* Mg3Y2 in No. 123: PET-MAD-S 1.6 (machine-learned potential) enthalpy of formation -0.10 eV per atom
* cadmium diarsenide (CdAs2) in No. 92, (001) slab, d_slab = 5.1 Å: DFT (PBEsol) CBM depth below vacuum 3.56 eV
* Cd4ZnSeTe4 in Cm, Al substituting for Cd (site 3 of 4), 25% Al: r2SCAN meta-GGA unit-cell edge length a 14.73 Å, b-axis lattice constant 4.609 Å, lattice parameter c 10.93 Å, average bond length at the dopant site (4 nearest neighbors) 2.686 Å, per-atom volume change ΔV/V0 -0.411 %
* AuGaTe2 in No. 72, freestanding sheet, N = 2 layers: TASK directional harmonic mean hole mass ⟨1/mh*⟩⁻¹ 0.303 mₑ
* BaMgAg2In2 in No. 12, Sr atom occupying a Ba lattice site, on 1 of 4 sublattice sites: SOGGA electronic DOS in a window of about ±0.4 eV centered on the Fermi energy 0.495 states/eV per atom
* A15 Nb3Sn in Pm-3n, La substituting for Nb, 1 in 24: r2SCAN+rVV10 electronic DOS in a window of about ±0.4 eV centered on the Fermi energy 1.017 states/eV per atom
* mercury(II) cyanamide (HgCN2) in No. 12: DFT (PBEsol) volume 13.9 A^3/atom [experimental value: HgCN2 (P21/c): volume = 15.25 Å³/atom (diffraction)]
* Mn3Ge(10-11) surface in No. 194, d_slab = 6.0 Å: HSE06 hybrid DFT magnetic moment 2.76 μB/atom
* Ga2GeO5(010) surface in No. 63, d_slab = 9.8 Å: HISS computed lowest direct band-gap energy E_dir 5.127 eV
* BaMg9Al3 in No. 12, Cu atom occupying a Mg lattice site (10-fold site), on 1 of 36 sublattice sites: HSEsol (remark: doubtful) electronic DOS in a window of about ±0.4 eV centered on the Fermi energy 0.356 states/eV per atom
* IrCo3Si2 in No. 26, neutral Si antisite on the Co site (next to 4 Co, 4 Ir and 5 Si), 24-atom host supercell: r2SCAN meta-GGA avg. 1NN radial relaxation around the defect (+ outward, − inward) 0.013 Å, maximum host-atom displacement 0.448 Å
* Zn4SSeTe2 in R3m, neutral Te vacancy (site 2 of 2), 32-atom cell: evGW0@r2SCAN (remark: doubtful: the step to a band edge, which was taken from another method's bands, may not hold here) computed largest energy gap near the Fermi level 1.398 eV, computed energy gap between occupied and unoccupied states 1.398 eV
* SrAu2ZnGa in No. 119: PET-OMat-S (machine-learned potential) volume 22.3 A^3/atom
* Cd2Sn4Se5S in No. 65: HSE06 hybrid DFT (remark: doubtful: it includes the strain energy of another functional's geometry) enthalpy of mixing ΔH_mix from the I4/mmm end members CdSn2S3 and CdSn2Se3 2.284 meV/atom
* ZrPt6Al in No. 123, neutral Zr antisite on the Pt site (next to 4 Al and 8 Pt), 32 atoms per supercell, pure elements as reference: optPBE-vdW (remark: doubtful: it includes the strain energy of another functional's geometry) E_form -1.04 eV
* Y2ZrCo2(100) surface in No. 71, d_slab = 3.8 Å: DFT (PBEsol) WF 2.93 eV
* TaPt2(001) surface in No. 62, d_slab = 17.0 Å: mBEEF (remark: doubtful: it includes the strain energy of another functional's geometry) surface energy per unit area 2.08 J m-2
* Rh4Zn3Sb(100) surface in No. 139, d_slab = 10.8 Å: DFT (PBEsol) surface energy per unit area 1.65 J m-2
* Co2HfSi2 in I4/mmm, Ca substituting for Hf, 1 in 5: r2SCAN+rVV10+SOC ΔE_sub 1.01 eV
* chromium gallium carbide MAX phase, Fe atom occupying a Ga lattice site, on 1 of 8 sublattice sites: DFT (PBEsol) unit-cell edge length a 2.816 Å, lattice parameter c 12.44 Å, average bond length at the dopant site (12 nearest neighbors) 2.712 Å, per-atom volume change ΔV/V0 -0.572 %
* silicon ditelluride (SiTe2) in No. 15, B atom occupying a Si lattice site, on 1 of 12 sublattice sites: BEEF-vdW (remark: doubtful: it includes the strain energy of another functional's geometry) ΔE_sub 1.53 eV
* Cd4ZnS4Se(100) surface in No. 44, d_slab = 8.1 Å: HISS+SOC computed bandgap energy 2.85 eV
* Ru5Pt7 in No. 8, neutral vacancy on the Ru sublattice (site 1 of 5), 36-atom host supercell: r2SCAN meta-GGA avg. 1NN radial relaxation around the defect (+ outward, − inward) -0.030 Å, maximum host-atom displacement 0.115 Å
* MnPd2Au3Ni6 in No. 25: DFT (PBEsol) (remark: doubtful) magnetic moment 0.58 μB/atom